Calculated properties

TASK run on HfAu5 (Cmmm), (010) surface, 12.0 Å film finished: density of states within about 0.2 eV of the Fermi energy = 0.413 states/eV per atom
r2SCAN+rVV10+SOC run on trigonal Ta10Ge7 (No. 162) (remark: doubtful: it includes the strain energy of another functional's geometry) finished: heat of formation = -0.37 eV atom⁻¹
MVS run on InAl5P6 (C222), S substituting for P (next to 3 Al and 1 In), 1 in 12 finished: calculated largest energy gap near the Fermi level = 2.057 eV, calculated HOMO-LUMO gap = 0.000 eV
r2SCAN meta-GGA run on orthorhombic BaMgS2 (100) surface (No. 59), thickness t = 12.5 Å finished: valence band maximum below the vacuum level = 4.94 eV
r2SCAN meta-GGA run on Ru2Pt3 (R-3m), Pd substituting for Pt (next to 12 Pt), 1 in 21 finished: lattice parameter a = 2.726 Å, unit cell dimension c = 34.00 Å, average distance from the dopant site to its 12 nearest neighbors = 2.786 Å, per-atom volume change ΔV/V0 = -0.126 %
PET-MAD-S 1.6 (machine-learned potential) run on orthorhombic BaSn2Te3 (110) surface (No. 26), thickness t = 8.2 Å finished: surface energy σ = 0.33 J m⁻²
Stillinger-Weber (force field) run on orthorhombic CdZnSe2 (No. 31) finished: G_VRH = 30.41 GPa, polycrystalline Young's modulus (Hill) = 78.13 GPa, Poisson's ratio (Hill) = 0.284, polycrystalline P-wave velocity = 4.264 km s⁻¹, S-wave velocity of the polycrystalline material = 2.341 km s⁻¹, elastic Debye temperature θD = 265.3 K
HSE06 hybrid DFT run on monoclinic MnSnSe4 (No. 12) finished: density of states within about 0.2 eV of the Fermi energy = 0.089 states/eV per atom, degree of spin polarisation around EF = 82.37 %, largest local spin magnetic moment μ_spin = 3.812 μ_B
HSE06 hybrid DFT run on monoclinic Ge2Si3 (No. 15) finished: calculated bandgap = 1.11 eV
GGA-PBEsol run on tetragonal Ir2Co3 (110) surface (No. 139), thickness t = 3.7 Å finished: surface energy σ = 3.08 J m⁻²
r2SCAN meta-GGA run on tetragonal Ba4Ru4As3PF4 (No. 107) finished: volume = 20.3 Å³ per atom
r2SCAN+rVV10 run on monoclinic Cd2Zn3Te5 (No. 8), V(Te)^× (site 5 of 5), 30 atoms per supercell, pure elements as reference (remark: doubtful: it includes the strain energy of another functional's geometry) finished: formation enthalpy = 2.91 eV
DFT-LDA run on orthorhombic Ga2Al3As3Sb2 (010) surface (No. 44), thickness t = 8.3 Å (remark: doubtful: it includes the strain energy of another functional's geometry) finished: surface energy σ = 0.76 J m⁻²
GGA-PBEsol run on BaCe2ZnS5 (I4/mcm) finished: lattice parameter a = 7.718 Å, unit cell dimension c = 13.50 Å; vs lab value: a = 7.91, c = 13.658 Å (diffraction)
SevenNet-0 (machine-learned potential) run on Pb7SeTe6 (P-1), neutral Se-on-Te antisite (site 2 of 3), 28-atom cell, from the pure elements finished: formation enthalpy = -0.24 eV
PBEsol+SOC run on trigonal VCl3 (No. 162) finished: magnetization M = 0.50 μ_B/atom
GGA-PBEsol run on orthorhombic Hf3NbCN2 (No. 44) finished: volume = 13.0 Å³ per atom
r2SCAN meta-GGA run on orthorhombic WCrB (100) surface (No. 71), thickness t = 4.6 Å finished: density of states within about 0.2 eV of the Fermi energy = 0.973 states/eV per atom
GGA-PBEsol run on tetragonal RhNiCu6 (No. 123), Ag(Cu) (next to 8 Cu and 4 Rh), 1/24 substitution finished: density of states within about 0.4 eV of the Fermi energy = 0.791 states/eV per atom
HSE06 hybrid DFT run on tetragonal Sn3Sb2As (No. 139) finished: calculated bandgap = 0.00 eV
GGA-PBEsol run on tetragonal Mn3Ge (No. 139) finished: lattice parameter a = 3.673 Å, unit cell dimension c = 6.978 Å; vs lab value: a = 3.81, c = 7.26 Å (tetragonal)
HSE06 hybrid DFT run on Sc6Ag5Sn (Immm), (001) surface, 21.7 Å film finished: density of states within about 0.2 eV of the Fermi energy = 0.619 states/eV per atom
optB86b-vdW run on tetragonal La2Ni3AuAs4 (No. 115) finished: density of states within about 0.4 eV of the Fermi energy = 0.461 states/eV per atom
r2SCAN meta-GGA run on CuInSnS4 thiospinel (No. 74) finished: lattice parameter a = 7.428 Å, length of lattice vector b = 7.465 Å, unit cell dimension c = 10.51 Å